DFT results

When tetragonal Ba2CrO3F (1 0 0) (#129) (9.8 Å slab) is calculated with PET-OMat-S (machine-learned potential), the surface energy σ is 0.8 J/m^2. We ran LDA on a (110) thin film of CrIr4 (film thickness ~8 Å, {210}-oriented with respect to the parent cubic axes, Au in place of the outermost Ir) (remark: doubtful) and found that its vacuum work function is 5.3 eV. We ran HSE06 on cubic RhPdNiAl (#216) and found that its density of states within about 0.4 eV of the Fermi energy is 0.576 states/eV per atom, its spin polarization near EF is -75.11 % and its maximum local spin moment is 1.109 μ_B. When Cd4STe3 (P-43m) is calculated with PBEsol, the ΔEf is -0.4 eV atom⁻¹. When tetragonal Ni3AuZn2 (1 1 0) (#123) (7.9 Å slab) is calculated with AM05, the density of states within about 0.2 eV of the Fermi energy is 0.534 states/eV per atom. We ran HISS on tetragonal GaAl2N3 (1 0 0) (#119) (7.8 Å slab) and found that its theoretical VBM–CBM gap is 4.0 eV. Experiment gives GaAl2N3 (alloy, P63mc) a band gap of 4.87 eV (film, optical transmittance and reflectance). When the (110) surface of IrCo4Al5 (P4/mmm) (6.1 Å film) is calculated with r2SCAN, the density of states within about 0.2 eV of the Fermi energy is 0.689 states/eV per atom. When orthorhombic H2MnOCl2 (1 0 0) (#62) (8.9 Å slab) is calculated with PBEsol, the surface energy σ is 0.2 J/m^2. We ran TM on a neutral palladium-on-thallium antisite defect in trigonal YPdTl (#157) (27-site supercell, all Δμ = 0 relative to the elemental phases) (remark: doubtful: it includes the strain energy of another functional's geometry) and found that its formation enthalpy is 0.1 eV. We ran HSE06 on the (100) surface of ZrTiZnGa (I-4m2) (8.3 Å film) and found that its theoretical VBM–CBM gap is 0.0 eV. When iodine at the selenium position (next to 3 Cu and 1 Ti) in tetragonal TiCu6GeSe8 (#119) (sublattice concentration 1/16) is calculated with r2SCAN+SOC, the density of states within about 0.4 eV of the Fermi energy is 0.474 states/eV per atom. When trigonal B3P2As (11-20) (#156) (8.1 Å slab) is calculated with PET-OMat-S (machine-learned potential), the surface energy σ is 1.7 J/m^2.